DFT results

At the SCAN level, Ga3PAs2 (I-4m2, #119) (remark: doubtful: it includes the strain energy of another functional's geometry) shows a formation energy of -0.4 eV/atom. According to MACE-MPA-0 (machine-learned potential), RhIr3O8 (Cmmm) has a shear modulus (Hill average) of 76.96 GPa, a Young's modulus (Hill average) of 208.6 GPa, a Poisson's ratio (Hill average) of 0.355, a longitudinal speed of sound in a polycrystal of 5.826 km/s, a transverse speed of sound in a polycrystal of 2.760 km/s and an elastic Debye temperature of 414.9 K. According to r2SCAN meta-GGA, HfTa2Nb4N7 (Cm, #8) (+1% isotropic strain within the (001) plane) has a density of states within about 0.4 eV of the Fermi level of 0.339 states/eV per atom, an energy relative to the unstrained cell of 3.118 meV/atom and a mean in-plane stress, positive in tension of 4.606 GPa. According to DFT (PBEsol), MgZn2O3 (C2/m, #12) (+0.8% [100] uniaxial strain) has a longest distance from Mg to its first shell of neighbours of 2.113 Å and a mean transverse strain of -0.227 %. At the DFT (PBEsol) level, W2MoSi6 (C222) (-3% biaxial strain in the (010) plane) shows a longest distance from W to its first shell of neighbours of 2.681 Å and a strain normal to the (010) plane of 1.848 %. At the EAM (force field) level, CoPtNi6 (P4/mmm, #123) shows a shear modulus (Hill average) of 74.81 GPa, a Young's modulus (Hill average) of 198.9 GPa, an elastic constant C11 of 252.8 GPa, an elastic constant C12 of 167.8 GPa, an elastic constant C13 of 166.8 GPa and an elastic constant C33 of 242.4 GPa. According to SCAN, Ba2FeNbO6 (P4/mmm, #123) (starting from the Amm2 structure) has a density of states within about 0.2 eV of the Fermi level of 0.150 states/eV per atom, a spin polarisation near the Fermi level of -55.53 % and a largest spin moment on one atom of 4.003 μB. At the DFT (PBEsol) level, ordered Ga0.5In0.5P0.5Sb0.5 (R3m, #160) (-1.6% [0001] uniaxial strain) shows a lattice constant a of 4.253 Å, a lattice constant c of 20.41 Å, a density of 5.255 g/cm³, a mean distance to the nearest neighbour of 2.467 Å, a shortest distance from Sb to its first shell of neighbours of 2.613 Å and a longest distance from Sb to its first shell of neighbours of 2.793 Å. At the DFT (PBEsol) level, TiSnSi2O8 (Pmmm, #47) shows an electron effective mass of 0.82 m_e. At the PW91 level, LiNbBr6 (R-3, #148) shows a formation energy of -1.1 eV/atom. At the PET-OMAD-S (machine-learned potential) level, CuIn4GaS8 (F-43m, #216) (+1% isotropic strain within the (111) plane) shows a volume of 21 Å³/atom. Measurements on Au (fc cubic, Fm-3m) at ambient pressure find a density of 19.3 g/cm³ (293 K). Measurements on Au (fcc, Fm-3m) at ambient pressure find a = 4.08 Å. According to DFT (PBEsol), Au (Fm-3m) (at 16 GPa) has a lattice constant a of 3.983 Å, a density of 20.70 g/cm³, a mean distance to the nearest neighbour of 2.817 Å, a shortest distance from Au to its first shell of neighbours of 2.817 Å, a longest distance from Au to its first shell of neighbours of 2.817 Å and a change in volume of -7.082 %. As measured, MnSe2 (P-3m1) has a saturation moment per atom of 1.3 μB (monolayer, film, approximate, MBE-grown on GaSe-seeded GaAs). According to DFT (PBE), MnSe2 (Pnma) (on the lattice of MnS2) has a magnetic moment of 0.0 μB/atom. At the DFT (PBE) level, Cd3HgZn2S6 (Cm, #8) (+1.2% [100] uniaxial strain) shows an electron effective mass of 0.11 m_e. At the r2SCAN meta-GGA level, spinel AlV2O4 (Fd-3m, #227) (starting space group Imma) (remark: not the ground state) shows a magnetic moment of 0.7 μB/atom. At the GW (G₀W₀@PBE) level, MgPb2S2Se (Imm2, #44) shows a calculated band gap of 1.2 eV. At the MACE-MPA-0 (machine-learned potential) level, NaLiTa2O6 (R3) (-1.5% uniaxial strain along [1-100]) shows a volume of 12 Å³/atom. According to r2SCAN meta-GGA, Sr2HfZrO6 (I4/m) (+1.6% biaxial strain in the (001) plane) has an electron effective mass of 0.65 m_e. At the DFT (PBEsol) level, a sheet of InBiPBr (+2% biaxial strain in its plane) shows a lowest optical phonon at the zone centre (negative if imaginary) of 60.38 cm⁻¹. According to GW (G₀W₀@PBE), MgHgCl4 (P-4m2) (at 2 GPa) has a calculated band gap of 3.8 eV. Experimentally, Ga0.5Al1.5O3 (alloy, R-3c) has a band gap of 7.88 eV (film, XPS energy-loss onset). At the GLLB-SC level, ordered Ga0.5Al1.5O3 (R-3, #148) (-2% isotropic strain within the (0001) plane) shows a calculated band gap of 7.9 eV. At the DFT (PBEsol) level, TiNbSi4 (F222) (-1.5% biaxial strain in the (001) plane) shows a lattice constant a of 4.706 Å, a lattice constant b of 8.121 Å, a lattice constant c of 8.632 Å, a density of 5.097 g/cm³, a mean distance to the nearest neighbour of 2.535 Å and a shortest distance from Ti to its first shell of neighbours of 2.560 Å. At the DFT (PBE) level, Ti2PN (P4/mmm, #123) (external pressure of 12 GPa) shows a calculated band gap of 0.0 eV. According to PET-OMat-S (machine-learned potential), SnGeO4 (Cmmm) (remark: without LO-TO splitting) has a highest zone-center phonon of 738 cm-1. At the PBE+D3(BJ) level, ScBN2 (R3, #146) shows a hole mass (harmonic mean over directions) of 1.742 m_e. When NiTe2 (P-3m1) is measured, the volume is 22.94 Å³/atom (diffraction). According to rev-vdW-DF2, melonite (NiTe2) has a volume of 23 Å³/atom. According to r2SCAN meta-GGA, ordered Hf0.5Zr0.25Ti0.25O2 (I-42m, #121) (+1% [110] uniaxial strain) has a mean transverse strain of -0.541 %. According to DFT (PBEsol), PbCdS2 (P3m1, #156) has a calculated smallest direct gap of 1.796 eV. According to HSE06@PBE, hexagonal GeSb4Te7 (P-3m1, #164) (-1.6% isotropic strain within the (0001) plane) (remark: doubtful: the step to a band edge, which was taken from another method's bands, may not hold here) has a calculated smallest direct gap of 0.384 eV. According to r2SCAN meta-GGA, a free-standing 2D crystal of InTe has an ionization potential of 5.7 eV. At the AM05 level, ordered Hf0.625Zr0.375N (Cm, #8) shows a calculated band gap of 0.0 eV. According to EAM (force field), Fe2Co2PtNi (P4mm) (+2.4% biaxial strain in the (001) plane) has an energy relative to the unstrained cell of 6.662 meV/atom and a mean in-plane stress, positive in tension of 3.881 GPa.